Within r²SCAN, TlCuF6 (R-3) is found to have a V/N of 12.9 Å³ per atom.
Within r2SCANh, trigonal LiLuO₂ (P3m1) is found to have a V/N of 12.4 Å³ per atom.
PdSe2I2Br4 (P-1) was studied in r2SCAN+rVV10, where its V/N equals 32.3 Å³ per atom.
triclinic Cs₂OsO₄Br₂ (P1) was studied in r2SCAN+rVV10, where its V/N equals 29.7 Å³ per atom.
Within r2SCAN+U, NaGe2VO6 (C2/c) is found to have a V/N of 11.6 Å³ per atom. In experiments on NaGe2VO6 (C2/c), the volume is 11.60 Å³/atom (diffraction).
K3SbS4 (I-43m) was studied in HSE, where its V/N equals 29.9 Å³ per atom. As measured, K3SbS4 (Cmc21) has a volume of 29.12 Å³/atom (diffraction).
Within HSE, monoclinic LiPbCu₂F₇ (Cc) is found to have a V/N of 13.7 Å³ per atom.
Within HSEsol, orthorhombic CsRbWO₄ (Pnma) is found to have a V/N of 21.4 Å³ per atom.